Computed values

PbZnO2 (P21/m), (010) surface, 12.9 Å film; PBEsol (remark: doubtful: the cells may differ in a second way, such as a distortion that only some of them made, so their differences needn't come from the stated change); surface energy γ: 0.33 J m⁻²
B1 Ca2 N3 Zn1 (I4/mmm, no. 139); MACE-MPA-0 (machine-learned potential); highest phonon frequency at q = 0 for the cell used in the calculation: 1704 1/cm
Ge1 O6 Ti2 (C2, no. 5); rigid-ion Morse (force field) (remark: doubtful); S-wave velocity of the polycrystalline material: 2.655 km s⁻¹; Debye temperature from elastic constants: 338.9 K
monoclinic WP2 (1 0 0) surface, 3.7 Å slab; PBEsol; surface energy γ: 1.75 J m⁻²
CdMgZn2O4 (Amm2); RPBE+D3 (remark: doubtful: it includes the strain energy of another functional's geometry); energy of mixing ΔE_mix (reference states: CdZn3O4 and CdMg3O4, both in space group Amm2): -2.921 meV per atom
Mo2 Se1 Te3 (Pmn2_1, no. 31), isolated sheet, 1-layer; vdW-DF-cx (remark: doubtful: it includes the strain energy of another functional's geometry); formation energy: -0.27 eV/atom
Mo1 Se4 Ta1 (P-6m2, no. 187), point defect As_Se (next to 3 Mo), sublattice concentration 1/16; rev-vdW-DF2 (remark: doubtful: it includes the strain energy of another functional's geometry); energy of substitution: 1.46 eV
Hg3 Se1 Te4 Zn2 (Cm, no. 8); PET-OMat-S+D3(BJ) (machine-learned potential); bulk elastic modulus: 44 GPa
Al4 As2 In1 P3 (R3m, no. 160); HSE06; calculated widest band gap in the vicinity of the Fermi level: 1.962 eV; calculated energy gap between occupied and unoccupied states: 1.962 eV
Cr1 Fe1 Se1 Te1 (11-20) surface (P3m1, no. 156), 3.9 Å slab; PBEsol; magnetic moment per atom: 1.04 Bohr magnetons per atom
C1 Hf1 N1 Ti1 (11-20) surface (R3m, no. 160), 4.7 Å slab; PBE; electronic DOS in a window of about ±0.2 eV centered on the Fermi energy: 0.345 states/eV per atom
TiRh (P-6m2); PET-MAD-S 1.6 (machine-learned potential); cell volume per atom: 15.1 Å³/atom; vs experimental value: TiRh (P4/mmm): volume 14.95 Å³/atom (diffraction)
Cd1 Sb1 (0 1 0) surface (Pbca, no. 61), 12.2 Å slab; PBE+D3(BJ) (remark: doubtful: it includes the strain energy of another functional's geometry); surface energy γ: 0.60 J m⁻²
GaNbO4 (Cmmm), (010) surface, 13.4 Å film; HSE06@PBE; calculated bandgap: 3.85 eV
BiSb3Te6 (P1), Cl substituting for Te (site 3 of 6), 1 in 18; PBE; calculated energy gap between occupied and unoccupied states: 0.000 eV
As1 Li1 Mn1 O4 (I-4, no. 82); PBE; formation energy: -1.57 eV/atom
CaNi2Si (P63/mmc); LDA (remark: doubtful: it includes the strain energy of another functional's geometry); formation energy: -0.60 eV/atom
Fe2 Ni3 (0 0 1) surface (Immm, no. 71), 19.0 Å slab; PBE; magnetic moment per atom: 1.46 Bohr magnetons per atom
Ge4 Si4 Ta2 Ti1 W1 (C222, no. 21); r2SCAN; cell volume per atom: 15.0 Å³/atom
cubic BAs (1 1 0) surface, 20.4 Å slab; HSE06@PBE; EA: 4.35 eV
Nb1 P2 Ta1 (P-6m2, no. 187); PBEsol; lattice constant a: 3.284 Å; cell parameter along the c axis: 6.648 Å
TiO2 (Fd-3m), N substituting for O, 1 in 16; PBEsol; lattice constant a: 8.369 Å; average distance from the impurity site to the 2 nearest atoms: 1.876 Å; relative change in volume per atom: 0.924 %
S3 Sb2 (R-3m, no. 166), isolated sheet, 3 ML; r²SCAN+D3(BJ); ionisation energy: 5.70 eV
Hg2 S4 Se1 Zn3 (11-20) surface (R3m, no. 160), 5.9 Å slab; PBEsol; EA: 4.19 eV
Ge2 Sc2 Se1 Te4 (0 1 0) surface (Cm, no. 8), 8.6 Å slab; WC (remark: doubtful: it includes the strain energy of another functional's geometry); surface energy γ: 0.32 J m⁻²
SnGe5 (C2/m), (110) surface, 7.9 Å film, hydrogen-capped; LAK; calculated bandgap: 1.81 eV
AgInTe2 (R3m), neutral In vacancy, 28-atom cell; PBE; mean outward NN displacement Δr around the defect: -0.162 Å; maximum host-atom displacement Δr_max: 0.343 Å
Ba3 Nb2 O15 Sr2 Ta2 (P3m1, no. 156), point defect V_O^{0} (site 2 of 5), 24-atom supercell, referenced to the pure elements; SevenNet-l3i5+D3(BJ) (machine-learned potential); formation enthalpy: 6.18 eV
O1 Pt3 S5 Zn1 (Amm2, no. 38); r2SCAN (remark: doubtful: it includes the strain energy of another functional's geometry); formation energy: -0.47 eV/atom
Si1 Te1 Zr1 (1 0 0) surface (P4/nmm, no. 129), 9.3 Å slab; PBEsol; calculated bandgap: 0.00 eV
Ge1 O4 Si1 (Cmmm, no. 65), point defect N_O (next to 1 Ge and 2 Si), sublattice concentration 1/16; PBE+D3(BJ) (remark: doubtful: it includes the strain energy of another functional's geometry); energy of substitution: 4.07 eV
B2 RbI (1 1 0) surface, 18.5 Å slab; PBEsol+D3; EA: 1.45 eV; vs experimental value: RbI (Fm-3m): electron affinity 1.2 eV